Simulation summary

1. titanium iridium germanide TiIrGe [Pnma]: GGA-PBEsol incompressibility 207 GPa
2. PbZrN2 [R-3m]: r²SCAN+SOC (remark: doubtful: the gap is so narrow that the bands may be inverted) m<sub>h</sub>* (harmonic average over directions) 0.321 mₑ
3. 3R-NbS2 [R3m]: LDA incompressibility 59 GPa [experimental value: bulk modulus 57 GPa (3-layer polytype, powder X-ray diffraction in a diamond anvil cell to 14 GPa)]
4. Ga<sub>3</sub>Al<sub>5</sub>PAs<sub>7</sub> [R3m], at a pressure of 3 GPa: r²SCAN volume 21.7 Å³/atom
5. Co-Cu-Al compound Co<sub>3</sub>Cu<sub>3</sub>Al<sub>2</sub> [Amm2]: GGA-PBEsol ρ<sub>calc</sub> 7.730 g/cm3, mean nearest-neighbor separation 2.489 Å, a 4.092 Å, unit cell dimension b 5.041 Å, c-axis length 8.777 Å, avg. NN distance at the Al site (12 neighbors) 2.525 Å
6. BaPdAuGa [R3m]: WC D(E) averaged from about 0.2 eV below to about 0.2 eV above E<sub>F</sub> 0.532 states/eV per atom, average v<sub>F</sub> 5.928 10⁵ m/s
7. CaMg<sub>2</sub>AsSb [P3m1]: LDA calculated lowest direct bandgap 0.963 eV
8. C7H8S [P21]: r²SCAN+D3(BJ) effective mass of electrons 1.37 mₑ
9. Zr-W-Zn compound Zr<sub>5</sub>WZn<sub>2</sub> [I4/mmm]: PET-OMAD-S (machine-learned potential) incompressibility 107 GPa
10. Ti-Cu-In compound Ti<sub>3</sub>Cu<sub>2</sub>In<sub>3</sub> [P-62m], under biaxial strain of +1.6% in the (0001) plane: SevenNet-l3i5 (machine-learned potential) strain energy 3.138 meV/atom, average in-plane stress (tensile positive) 1.741 GPa
11. hafnium platinum selenide HfPt<sub>2</sub>Se<sub>6</sub> [C2/m]: rev-vdW-DF2 calculated lowest direct bandgap 0.757 eV
12. palladium disulfide (PdS<sub>2</sub>) [Pnnm], under biaxial strain of +1.2% in the (100) plane: r²SCAN volume 17.9 Å³/atom [experimental value: unstrained PdS2 (Pbca): volume 18.99 Å³/atom (diffraction)]
13. ordered In<sub>0.5</sub>Ga<sub>0.5</sub>Bi [Pmm2], in the InGaSb<sub>2</sub> lattice: GGA-PBEsol mean nearest-neighbor separation 3.007 Å, avg. NN distance at the Bi site (6 neighbors) 3.048 Å
14. ordered In<sub>0.6</sub>Ga<sub>0.4</sub>As [C2]: PBEsol+D3(BJ) (remark: doubtful: it includes the strain energy of another functional's geometry) formation enthalpy -0.17 eV atom⁻¹
15. W-Ti compound WTi<sub>8</sub> [I4/mmm]: HSE D(E) averaged from about 0.2 eV below to about 0.2 eV above E<sub>F</sub> 1.404 states/eV per atom
16. Sr<sub>2</sub>SiH<sub>8</sub> [C2/m]: OFR2 effective mass of electrons 0.62 mₑ
17. Li<sub>3</sub>ClI<sub>2</sub> [Imm2]: N12-SX calculated lowest direct bandgap 5.284 eV
18. Mg2NiAg [Fm-3m]: SCAN D(E) averaged from about 0.2 eV below to about 0.2 eV above E<sub>F</sub> 0.417 states/eV per atom, average v<sub>F</sub> 8.039 10⁵ m/s
19. sodium magnesium cadmium fluoride Na<sub>2</sub>MgCdF<sub>6</sub> [R3]: LDA calculated energy band gap 4.04 eV
20. AlSiO<sub>3</sub> [P-31m], +2% [1-100] uniaxial strain: SCAN (remark: doubtful) effective mass of electrons 1.20 mₑ
21. Fe-Rh-Pt compound Fe<sub>5</sub>RhPt<sub>2</sub> [I4/mmm]: GGA-PBEsol formation enthalpy -0.08 eV atom⁻¹
22. cobalt aluminum germanide Co<sub>4</sub>Al<sub>3</sub>Ge [Pmmm], [001] axis strained by -3%, remaining dimensions unchanged: WC D(E) averaged from about 0.2 eV below to about 0.2 eV above E<sub>F</sub> 0.590 states/eV per atom, spin polarisation in the vicinity of the Fermi level 34.81 %, largest atomic spin magnetic moment 0.372 μ_B, strain energy 12.04 meV/atom, σ<sub>uniaxial</sub> (tensile > 0) -11.31 GPa
23. Pd6CdSb [P4/mmm]: N12 D(E) averaged from about 0.2 eV below to about 0.2 eV above E<sub>F</sub> 0.639 states/eV per atom
24. MgGeIn<sub>2</sub>O<sub>5</sub> [P3m1], in the CdGeIn<sub>2</sub>O<sub>5</sub> lattice: HSE calculated energy band gap 1.80 eV